crystal & space group & system & method & remark & result & experiment \\
\hline
aluminum gallium oxide (AlGa₃O₆) & R3, rhombohedral & - & DFT (PBEsol) & - & average volume per atom 9.4 Å^3/atom & - \\
Mg2SnSiN4 & I-42m & - & vdW-DF2 & - & optical transition energy (median) 7.181 eV & - \\
HF & Fm3̄m, cubic & P = 1.5 GPa & hybrid DFT (HSE06) & - & threshold energy for strong absorption (10 per micrometer) 5.843 eV; power reflection coefficient at 589 nm 9.187 %; n at 589 nm 1.870; extinction coefficient k at 589 nm 0.000; n at 193 nm 2.255; extinction coefficient k at 193 nm 0.213 & - \\
intermetallic Pd₂NiSn₄ & R3̄m, rhombohedral & uniaxial strain ε = +1.5% along [11̄00] & DFT (r2SCAN) & doubtful: the k-mesh, or the interpolation on it, may be too coarse & lattice constant c 27.58 Å; d_min(Pd–first shell) 2.594 Å; largest Pd–ligand distance in the first coordination shell 2.918 Å & - \\
HfNbAg & I4mm & on the lattice of HfZrAg & DFT (r2SCAN) & - & DOS near E_F (about ±0.2 eV) 1.430 states/eV per atom; average Fermi velocity 2.387 10⁵ m/s; C11 106.6 GPa; C12 40.25 GPa; C13 118.7 GPa; C33 78.19 GPa & - \\
intermetallic La₂Mn₃ZnSn₄ & P4̄m2, tetragonal & - & SevenNet-l3i5 (machine-learned potential) & not the ground state & average volume per atom 23.5 Å^3/atom & - \\
C₁₆H₈F₆O₆S₂ & P1̄, triclinic & P = 0.5 GPa & N12 & doubtful & electron effective mass m* 3.18 m0 & - \\
Cs2Na2Mg4Sb3As & I4mm & - & SCAN & - & reciprocal of the direction-averaged inverse hole effective mass 0.532 m0 & - \\
intermetallic Ti₁₅Ru & Pm3̄m, cubic & - & DFT (r2SCAN) & - & average volume per atom 16.9 Å^3/atom & - \\
CH7N7O4 & Pc & +0.75% biaxial strain in the (001) plane & HSE06+D3 & - & average volume per atom 9.2 Å^3/atom & unstrained CH7N7O4 (Pc): volume = 9.59 Å³/atom (293 K, diffraction) \\
strontium calcium chromium oxide (SrCaCr₂O₈) & I4̄m2, tetragonal & - & DFT (PBEsol) & - & G_VRH 24.35 GPa; aggregate Young's modulus Y (VRH) 65.40 GPa; C11 128.0 GPa; C12 19.01 GPa; C13 41.79 GPa & - \\
CrRu8 & I4/mmm & - & MACE-MPA-0 (machine-learned potential) & - & average volume per atom 13.8 Å^3/atom & - \\
intermetallic TiCo₇ & P6̄m2, hexagonal & -1.5% (0001) biaxial strain & MEAM (force field) & - & E_strained − E_unstrained 6.111 meV atom⁻¹; mean biaxial stress (tension positive) -5.898 GPa & - \\
In2Al4As5Sb & P3m1 & at 4 GPa & hybrid DFT (HSE06) & - & theoretical E_g (direct) 1.442 eV & - \\
C7H3ClN2O2 & P-1 & +1.6% uniaxial strain along [010], other dimensions held & HSE06+D3 & - & theoretical E_g (direct) 3.948 eV & - \\
Cr3Ni & Pm-3n & - & DFT (r2SCAN) & - & power reflection coefficient at 589 nm 71.12 %; n at 589 nm 3.530; extinction coefficient k at 589 nm 5.326; n at 193 nm 0.828; extinction coefficient k at 193 nm 2.438 & - \\
intermetallic Hf₄Ni₃Zn & P4/mmm, tetragonal & - & DFT (r2SCAN) & - & ρ_calc 12.21 g/cm³; nearest-neighbor distance averaged over all atoms 2.736 Å; lattice parameter a 3.181 Å; lattice constant c 12.85 Å; average of the 8 shortest interatomic distances from the Ni site 2.740 Å & - \\
RbB₃S₅ & P1, triclinic & - & r2SCAN50 & - & theoretical band-gap energy 6.24 eV & - \\
intermetallic ScIrRh₂ & P4/mmm, tetragonal & - & hybrid DFT (HSE06) & - & DOS near E_F (about ±0.2 eV) 0.657 states/eV per atom; average Fermi velocity 5.175 10⁵ m/s & - \\
Sn₄GePb₃ & P3m1, trigonal & - & rSCAN & doubtful: it includes the strain energy of another functional's geometry & enthalpy of formation 0.15 eV per atom & - \\
ScBi3Ru2O9 & C2/m & at 15 GPa & hybrid DFT (HSE06) & - & average volume per atom 12.0 Å^3/atom & - \\
intermetallic LuZn₂ & P6/mmm, hexagonal & - & mBEEF & - & theoretical band-gap energy 0.00 eV & - \\
BaVAsO₆ & P3̄1m, trigonal & - & hybrid DFT (HSE06) & - & average volume per atom 13.5 Å^3/atom & - \\
PdS₂Br₆ & P1̄, triclinic & P = 2 GPa & r2SCAN+rVV10 & - & largest S–ligand distance in the first coordination shell 2.298 Å; ΔV/V -9.287 % & - \\
intermetallic Co₅Ni₄ & I4/mmm, tetragonal & shear strain of +2.25% between the [001] and [110] directions & EAM (force field) & - & E_strained − E_unstrained 1.590 meV atom⁻¹; shear stress 1.880 GPa & - \\
intermetallic MnCo₂PtNi₄ & P4/mmm, tetragonal & - & MACE-MPA-0 (machine-learned potential) & - & enthalpy of formation -0.03 eV per atom & - \\
LaInH6 & R-3m & - & r2SCAN+rVV10 & - & DOS near E_F (about ±0.2 eV) 0.088 states/eV per atom & - \\
mercury cadmium telluride (Hg₂Cd₃Te₅) & R3m, rhombohedral & - & Stillinger-Weber (force field) & - & K_0 42 GPa & - \\
FeAsO4 & I41/a & at 6 GPa & r2SCAN+rVV10 & - & average volume per atom 9.4 Å^3/atom & FeAsO4 (P21/c) at ambient pressure: volume = 12.36 Å³/atom (diffraction) \\
cobalt selenide (CoSe₂) & C2/m, monoclinic & - & PET-MAD-S 1.6 (machine-learned potential) & - & average volume per atom 17.2 Å^3/atom & CoSe2 (Pa-3): volume = 16.76 Å³/atom (diffraction) \\
Mn7Ni & Pmmm & +3% biaxial strain in the (001) plane & MEAM (force field) & - & average volume per atom 12.5 Å^3/atom & - \\
indium gallium phosphide (In₃Ga₂P₅) & P4/mmm, tetragonal & - & WC+SOC & - & theoretical band-gap energy 0.00 eV & - \\